Simulation summary

Sn₄Cu₃Au₄Pd [C2/m], uniaxial [001] strain of -2.4% | r2SCAN meta-GGA | longest distance from Cu to its first shell of neighbours: 2.927 Å | mean transverse strain: 0.753 %
HfSi₄C₅ [R3m] | DFT (PBEsol) | volume: 11.3 Å³ per atom
ZnMg₃Se₄ [P4/mmm] | optB88-vdW | bulk modulus: 62 GPa
NiSi [P4/mmm] | SCAN | density of states within about 0.4 eV of the Fermi level: 0.307 states/eV per atom
Fe9CoPtPd [Pm], +1.6% uniaxial strain along [001] | DFT (PBEsol) | spin polarisation near the Fermi level: -41.05 % | largest spin moment on one atom: 2.752 μB | energy relative to the unstrained cell: 1.245 meV/atom | uniaxial stress, positive in tension: 2.126 GPa
B2 AgMg | DFT-LDA (remark: without LO-TO splitting) | highest zone-center phonon frequency: 216 cm⁻¹
CdHgSeTe [P3m1] | DFT (PBE) | volume: 33.3 Å³ per atom
filled skutterudite Fe₄LaP₁₂ | DFT (PBE) | lattice constant a: 7.828 Å | density: 5.081 g/cm³ | mean distance to the nearest neighbour: 2.296 Å [experiment: a = 7.832 Å (filled skutterudite), density 5.08 g/cm³ (X-ray density, X-ray diffraction)]
HfCl₄ [P2/c] | rVV10 | volume: 26.7 Å³ per atom [experiment: volume 27.35 Å³/atom (diffraction)]
MoTaN₂ [P3m1] | r2SCAN+rVV10 | density of states within about 0.2 eV of the Fermi level: 0.548 states/eV per atom
hexagonal InNi₂ [P6₃/mmc], at a pressure of 12 GPa | DFT (PBE) | volume: 13.1 Å³ per atom [experiment: InNi2 (P63/mmc) at ambient pressure: volume 13.56 Å³/atom (diffraction)]
AlBSb₂ [R3m] | PBE+D3 (remark: doubtful: it includes the strain energy of another functional's geometry) | formation energy: 0.30 eV per atom